Compound & Symmetry & Case & Theory & Remark & Mean atomic volume [Å³ per atom] & experiment \\
\hline
Y$_{0.767}$Zr$_{0.233}$N & Fm$\bar{3}$m, No. 225 & random substitutional alloy & r2SCAN meta-GGA & - & 13.9 & - \\
Ta$_2$V$_{0.917}$Ni$_{0.083}$O$_6$ & P4$_2$/mnm, No. 136 & random substitutional alloy & r²SCAN+U & - & 11.6 & - \\
β-HfMo2O8 & C2/c & - & r2SCAN meta-GGA & - & 12.9 & - \\
triclinic ZnV$_3$O$_8$ & P1, No. 1 & - & r2SCAN meta-GGA & - & 11.5 & ZnV3O8 (Iba2): volume 12.44 Å³/atom (diffraction) \\
Bi$_2$S$_{0.75}$Se$_{2.25}$ & Pnma, No. 62 & random substitutional alloy & r²SCAN+rVV10 & - & 27.7 & - \\
MnCaSiO$_4$ & Pnma, No. 62 & random substitutional alloy & r²SCAN+U & - & 12.6 & - \\
YDyO$_3$ & Ia$\bar{3}$, No. 206 & random substitutional alloy & r2SCAN meta-GGA & - & 14.9 & - \\
Ba3Al2N4 & Pnna & - & r2SCAN meta-GGA & - & 17.7 & - \\
HfSi0.5Ge1.5 & Cmcm & random alloy & r2SCAN meta-GGA & - & 17.4 & - \\
orthorhombic BaSiN$_2$ & Cmce, No. 64 & - & r2SCAN meta-GGA & - & 15.2 & volume 15.09 Å³/atom (150 K, diffraction) \\
MgGe$_{0.875}$Ti$_{0.125}$O$_3$ & R$\bar{3}$, No. 148 & random substitutional alloy & r2SCAN meta-GGA & - & 9.8 & - \\
cubic samarium dihydride & Fm$\bar{3}$m, No. 225 & - & r2SCAN meta-GGA & - & 12.9 & volume 12.95 Å³/atom (diffraction) \\
Sc0.5Gd1.5O3 & Ia-3 & random alloy & r2SCAN meta-GGA & - & 14.7 & - \\
Mg$_{0.629}$Cd$_{0.371}$Se & F$\bar{4}$3m, No. 216 & random substitutional alloy & r²SCAN+rVV10 & - & 26.9 & - \\
Zn2Ti3O8 & P4332 & - & r2SCAN meta-GGA & - & 11.3 & - \\
HfO$_{0.256}$S$_{1.744}$ & P$\bar{3}$m1, No. 164 & random substitutional alloy & r²SCAN+rVV10 & - & 21.8 & - \\
triclinic C$_8$H$_8$Cu$_3$I$_3$N$_6$S & P$\bar{1}$, No. 2 & - & r²SCAN+rVV10 & - & 13.7 & - \\
MoIr3 & P63/mmc & - & r2SCAN meta-GGA & - & 14.4 & volume 14.29 Å³/atom (diffraction) \\
GeSeS & Fdd2, No. 43 & random substitutional alloy & r²SCAN+rVV10 & - & 27.3 & - \\
Ca2LaRu & Cmcm & - & r²SCAN+rVV10 & - & 31.1 & - \\
orthorhombic MgNi$_2$O$_3$(O$_2$) & Cmcm, No. 63 & - & r²SCAN+U & - & 13.2 & - \\
GaP$_{0.111}$Sb$_{0.889}$ & F$\bar{4}$3m, No. 216 & random substitutional alloy & r²SCAN+rVV10 & - & 27.4 & - \\
BaSrPt & P3m1 & - & r²SCAN+rVV10 & - & 41.4 & - \\
Sr$_{0.75}$Ba$_{0.25}$MoO$_4$ & I4$_1$/a, No. 88 & random substitutional alloy & r2SCAN meta-GGA & - & 15.2 & - \\
V2GeC & P63/mmc & - & r2SCAN meta-GGA & - & 11.7 & - \\
rhombohedral SrGe$_2$P$_2$ & R$\bar{3}$m, No. 166 & - & r²SCAN+rVV10 & - & 21.8 & - \\
tetragonal ordered Hf$_{0.2}$Zr$_{0.8}$N & I4/m, No. 87 & - & r2SCAN meta-GGA & - & 12.0 & - \\
orthorhombic BiInSn$_2$S$_5$ & Cmc2$_1$, No. 36 & - & r²SCAN+rVV10 & - & 24.9 & - \\
Sn$_{0.167}$Mg$_{2.833}$N$_2$ & Ia$\bar{3}$, No. 206 & random substitutional alloy & r2SCAN meta-GGA & The cell didn't keep the structure that is given, since the atoms of one kind of site moved 0.27 Å together, so its values are those of a distorted form & 12.6 & - \\
GdH2 & Fm-3m & - & r2SCAN meta-GGA & - & 12.3 & volume 12.43 Å³/atom (diffraction) \\
Bi$_{0.1}$Lu$_{0.9}$VO$_4$ & I4$_1$/a, No. 88 & random substitutional alloy & r2SCAN meta-GGA & - & 11.4 & - \\
CuGa$_{0.875}$Al$_{0.125}$Te$_2$ & I$\bar{4}$2d, No. 122 & random substitutional alloy & r²SCAN+rVV10 & - & 26.9 & - \\